{"compound": "ordered Ga0.5In0.5S", "space_group": "R3m", "method": "PBEsol", "remark": "without LO-TO splitting", "highest optical phonon frequency at Γ [cm⁻¹]": 230}
{"compound": "Cu2HgTiS4", "space_group": "I-42m", "method": "HSE06", "atomic volume [Å³/atom]": 20}
{"compound": "Hf6Al3C2N", "space_group": "C2/m", "method": "PET-OMat-S (machine-learned potential)", "atomic volume [Å³/atom]": 16}
{"compound": "Ag2CuSbS4", "space_group": "I-42m", "method": "PBEsol", "lowest zone-centre optic mode frequency (negative when imaginary) [cm⁻¹]": 46.20, "κl,avg (300 K) [W/mK]": 1.313, "in-plane (⊥ c) lattice thermal conductivity at 300 K [W/mK]": 1.395, "κL,c(300 K) [W/mK]": 1.150, "isotropic average of the lattice thermal conductivity tensor at 300 K in the absence of isotopic disorder [W/mK]": 1.317}
{"compound": "ScTl2InCl6", "space_group": "R3", "system": "+3% uniaxial strain along [1-100]", "method": "HSE06+BSE", "n_BSE(589 nm)": 2.339}
{"compound": "HfNb3PdIn", "space_group": "P1", "method": "PBEsol", "crystal density [g cm⁻³]": 10.50, "mean nearest-neighbour distance [Å]": 2.786, "a [Å]": 5.601, "b-axis lattice constant [Å]": 5.602, "cell parameter along the c axis [Å]": 7.223, "mean nearest-neighbour (NN) distance of niobium for a coordination number of 14 [Å]": 3.043}
{"compound": "cubic strontium chloride", "measured": "band gap = 7.5 eV", "method": "HSE06", "theoretical bandgap [eV]": 6.8}
{"compound": "δ-Al3Ni2", "system": "-1% uniaxial strain along [11-20]", "method": "HSE06", "theoretical bandgap [eV]": 0.0}
{"compound": "Hf2ScN", "space_group": "P6_3/mmc", "system": "+2.4% uniaxial strain along [11-20], other dimensions held", "method": "TASK", "theoretical bandgap [eV]": 0.0}
{"compound": "Ca2HgI4", "space_group": "R-3m", "method": "LDA", "heat of formation [eV per atom]": -1.7}
{"compound": "Ta2AsP", "space_group": "Cm", "method": "PET-MAD-S 1.6 (machine-learned potential)", "atomic volume [Å³/atom]": 17}
{"compound": "MgYPd4", "space_group": "F-43m", "method": "PBEsol", "lowest zone-centre optic mode frequency (negative when imaginary) [cm⁻¹]": 30.62}
{"compound": "WNi2", "space_group": "Immm", "system": "-2% biaxial strain in the (001) plane", "method": "PBEsol", "lowest zone-centre optic mode frequency (negative when imaginary) [cm⁻¹]": 155.1}
{"compound": "B2NP", "space_group": "I-42d", "method": "HSE06", "theoretical direct band gap [eV]": 3.439}
{"compound": "MgMoN2", "space_group": "P63/mmc", "system": "-1% uniaxial strain along [0001]", "measured": "unstrained MgMoN2 (P63/mmc): volume = 9.68 Å³/atom (298 K, diffraction)", "method": "PBEsol", "atomic volume [Å³/atom]": 9}
{"compound": "Pd5Sn", "space_group": "R32", "method": "r2SCAN", "heat of formation [eV per atom]": -0.3}
{"compound": "PbCdSn2Te4", "space_group": "P2/m", "system": "-1.6% uniaxial strain along [001]", "method": "PBEsol", "lowest zone-centre optic mode frequency (negative when imaginary) [cm⁻¹]": 25.67}
{"compound": "InGa3BBi5", "space_group": "R3m", "system": "on the lattice of InGa3BSb5", "method": "r²SCAN+SOC", "density of electronic states g(E) within roughly 0.2 eV on either side of the Fermi level [states/eV per atom]": 0.098}
{"compound": "Cu2InAlTe4", "space_group": "I-42m", "method": "PET-OMAD-S+D3(BJ) (machine-learned potential)", "bulk modulus B0 [GPa]": 58}
{"compound": "InGa2Sb3", "space_group": "Imm2", "method": "r2SCAN", "a [Å]": 4.433, "b-axis lattice constant [Å]": 13.30, "cell parameter along the c axis [Å]": 6.277, "crystal density [g cm⁻³]": 5.560, "mean nearest-neighbour distance [Å]": 2.682}
{"compound": "ZrCuGa2", "space_group": "P4/nmm", "method": "optB88-vdW", "atomic volume [Å³/atom]": 17}
{"compound": "Mg3SnS4", "space_group": "P4/mmm", "method": "r2SCAN", "heat of formation [eV per atom]": -1.3}
{"compound": "B2 ZnY", "measured": "volume = 22.56 Å³/atom (diffraction)", "method": "PET-OMAD-S (machine-learned potential)", "atomic volume [Å³/atom]": 22}
{"compound": "AgRu7", "space_group": "P4/mmm", "method": "HSE06", "theoretical bandgap [eV]": 0.0}
{"compound": "Ta2RuN", "space_group": "P-6m2", "method": "PET-OMat-S (machine-learned potential)", "atomic volume [Å³/atom]": 14}
{"compound": "Zr2B", "space_group": "R-3m", "method": "PBEsol", "remark": "without LO-TO splitting", "highest optical phonon frequency at Γ [cm⁻¹]": 768}
{"compound": "Ta4ZnGeC2", "space_group": "P-6m2", "method": "TM", "atomic volume [Å³/atom]": 14}
{"compound": "Sn3SSe2Te3", "space_group": "P3m1", "method": "r²SCAN+rVV10", "remark": "doubtful: it relaxed to a cell whose proportions differ from the given one's by over 8%", "atomic volume [Å³/atom]": 29}
{"compound": "Hg3BeSe2Te2", "space_group": "R3m", "method": "HSE06", "atomic volume [Å³/atom]": 29}
{"compound": "Pb3SiO8", "space_group": "Cmmm", "method": "HSE06", "theoretical bandgap [eV]": 0.4}
{"compound": "V3WSi2C2", "space_group": "P3m1", "method": "optB88-vdW", "density of electronic states g(E) within roughly 0.2 eV on either side of the Fermi level [states/eV per atom]": 0.590}
{"compound": "ZrNi2Ag3", "space_group": "P6/mmm", "system": "on the lattice of ZrNi2Zn3", "method": "PBEsol", "lowest zone-centre optic mode frequency (negative when imaginary) [cm⁻¹]": -120.4}